DFT results

According to BLYP, CoCuSi4 in R-3m, No. 166 ((0001) in-plane biaxial strain of +4.5%, no out-of-plane cell relaxation) has a density of states within about 0.2 eV of the Fermi energy of 0.363 states/eV per atom, a strain energy of 40.93 meV/atom and a mean biaxial stress (tension positive) of 8.799 GPa. According to r2SCAN, CoNiSi4 in P4/mmm has a density of states within about 0.2 eV of the Fermi energy of 0.181 states/eV per atom. According to r2SCAN, TiNbO4 in I-4m2 (+1.6% uniaxial strain along [110]) has a density of states within about 0.2 eV of the Fermi energy of 0.417 states/eV per atom, a spin polarization near the Fermi level of 77.78 %, a maximum spin magnetic moment on a single atom of 0.506 Bohr magnetons, a strain energy of 1.184 meV/atom and a σ_uniaxial (tensile > 0) of 2.003 GPa. According to PBE, CuAl3 in C2/m, No. 12 (in the AgAl3 lattice) has a density of states within about 0.2 eV of the Fermi energy of 0.365 states/eV per atom. According to LAK, Heusler MnRu2Si in Fm-3m, No. 225 (remark: not the ground state) has a density of states within about 0.2 eV of the Fermi energy of 0.521 states/eV per atom, an average band velocity magnitude at E_F of 3.727 10⁵ m/s, a spin polarization near the Fermi level of 89.32 % and a maximum spin magnetic moment on a single atom of 3.311 Bohr magnetons. According to RPBE, epsilon-Cu3Sn in Pmmn has a density of states within about 0.2 eV of the Fermi energy of 0.255 states/eV per atom. At the PBE level, Ti3MoRuCo in P4mm, No. 99 (-0.5% (001) biaxial strain) shows a density of states within about 0.2 eV of the Fermi energy of 0.761 states/eV per atom, a spin polarization near the Fermi level of -7.20 %, a maximum spin magnetic moment on a single atom of 0.517 Bohr magnetons, a strain energy of 1.004 meV/atom and a mean biaxial stress (tension positive) of -1.860 GPa. According to PBE, Co2PtNi in Cmmm has a density of states within about 0.2 eV of the Fermi energy of 1.084 states/eV per atom, an average band velocity magnitude at E_F of 3.220 10⁵ m/s, a spin polarization near the Fermi level of -67.74 % and a maximum spin magnetic moment on a single atom of 1.698 Bohr magnetons. According to PBEsol, B1 NbC has a density of states within about 0.2 eV of the Fermi energy of 0.360 states/eV per atom and an average band velocity magnitude at E_F of 8.196 10⁵ m/s. At the revTPSS level, Hf5Si4N in R-3m, No. 166 shows a density of states within about 0.2 eV of the Fermi energy of 0.428 states/eV per atom. According to PBEsol, ZrCuSi2 in P4/nmm, No. 129 (-2% (001) biaxial strain) has a density of states within about 0.2 eV of the Fermi energy of 0.367 states/eV per atom, a strain energy of 10.11 meV/atom and a mean biaxial stress (tension positive) of -5.567 GPa. According to PBE+D3(BJ), TiVCl6 in P-31m, No. 162 (-0.8% axial strain in the [0001] direction) has a density of states within about 0.2 eV of the Fermi energy of 0.668 states/eV per atom, a spin polarization near the Fermi level of 74.03 %, a maximum spin magnetic moment on a single atom of 1.838 Bohr magnetons and a σ_uniaxial (tensile > 0) of -0.670 GPa. At the rev-vdW-DF2 level, TiPdGe in P4/nmm, No. 129 (in the MoPdGe lattice) shows a density of states within about 0.2 eV of the Fermi energy of 0.817 states/eV per atom. According to PBE, Ag in Fm-3m has a density of states within about 0.2 eV of the Fermi energy of 0.274 states/eV per atom, an average band velocity magnitude at E_F of 13.96 10⁵ m/s, an arithmetic mean of the Voigt and Reuss shear moduli of 27.51 GPa, a polycrystalline Young's modulus (Hill) of 74.98 GPa, an elastic stiffness constant C11 of 110.8 GPa and an elastic stiffness constant C12 of 81.06 GPa. Measurements on Ag (Fm-3m) find a shear modulus of 28.6 GPa, a Young's modulus of 80 GPa (fcc, 293 K), a C11 of 124 GPa (single crystal, 300 K) and a C12 of 93.4 GPa (fcc, 298 K). At the r2SCAN level, Ta3Ge4Si2 in C222 (+1% uniaxial strain along [001]) shows a density of states within about 0.2 eV of the Fermi energy of 0.360 states/eV per atom, a strain energy of 1.960 meV/atom and a σ_uniaxial (tensile > 0) of 4.088 GPa. According to PBEsol, costibite CoSbS has a density of states within about 0.2 eV of the Fermi energy of 0.173 states/eV per atom. According to PBEsol, LaAg2 in Imma, No. 74 (+1% (010) biaxial strain) has a density of states within about 0.2 eV of the Fermi energy of 0.848 states/eV per atom, a strain energy of 1.415 meV/atom and a mean biaxial stress (tension positive) of 0.974 GPa. According to LAK, PdNiSi2 in Pmn2_1, No. 31 has a density of states within about 0.2 eV of the Fermi energy of 0.286 states/eV per atom. According to PBE+rVV10L, Cu3GeO4 in Cm (at 3 GPa) has a density of states within about 0.2 eV of the Fermi energy of 0.578 states/eV per atom. According to PBEsol, KNaCo4Se4 in C2/m has a density of states within about 0.2 eV of the Fermi energy of 0.804 states/eV per atom, a spin polarization near the Fermi level of 29.40 % and a maximum spin magnetic moment on a single atom of 0.919 Bohr magnetons. According to r2SCAN, Ti2RuCu in P2_1/m, No. 11 has a density of states within about 0.2 eV of the Fermi energy of 0.836 states/eV per atom. At the r2SCAN level, Sc2TaNbSe6 in R3 (at 2 GPa) shows a density of states within about 0.2 eV of the Fermi energy of 0.455 states/eV per atom. At the PBE level, CoPtPdNi in Pmmm shows a density of states within about 0.2 eV of the Fermi energy of 1.349 states/eV per atom, an average band velocity magnitude at E_F of 2.874 10⁵ m/s, a spin polarization near the Fermi level of -68.15 % and a maximum spin magnetic moment on a single atom of 1.917 Bohr magnetons. At the PBEsol level, Ta2Ru2IrCo3 in C2/m, No. 12 (-1.5% (001) biaxial strain) shows a density of states within about 0.2 eV of the Fermi energy of 0.954 states/eV per atom, a strain energy of 12.47 meV/atom and a mean biaxial stress (tension positive) of -10.33 GPa.